Simulation summary

| Compound | Space group | Case | Functional | Result | measured |
|---|---|---|---|---|---|
| ordered In0.5Al0.5Sb | P-4m2 | - | PBEsol | bulk modulus B_0 48 GPa | - |
| Cu1 Lu1 S3 Sr1 | Cmcm | - | PBE | volume per atom 21.4 A^3/atom | volume = 21.15 Å³/atom (298 K, diffraction) |
| ordered In0.5Ga0.5S0.25Se0.75 | - | freestanding sheet, under an in-plane biaxial strain of +2.4% | r2SCAN | theoretical electronic band gap 1.60 eV | - |
| ordered WSe1.75Te0.25 | Cm | - | PET-OMat-S+D3(BJ) (machine-learned potential) | bulk modulus B_0 54 GPa | - |